MgSSeZn (space group P$\bar{4}$m2) | r²SCAN+D4 | volume 22.5 Å³/atom
B$_2$CoNi (space group Amm2), 12 GPa | BEEF-vdW | volume 7.7 Å³/atom
Mn3GaN (space group P4/mmm) | SevenNet-0 (machine-learned potential) (remark: not the ground state) | volume 10.8 Å³/atom [experimental value: Mn3GaN (Pm-3m): volume 11.85 Å³/atom (diffraction)]
Cu$_3$Rh$_2$ (space group R$\bar{3}$m) | PET-MAD-S 1.6 (machine-learned potential) | volume 12.6 Å³/atom